Benchmark for C6H2N2S2 (P-1)

Volume: calculated: r²SCAN+rVV10 13.34 Å³/atom | experiment: 14.27 Å³/atom (296 K, diffraction)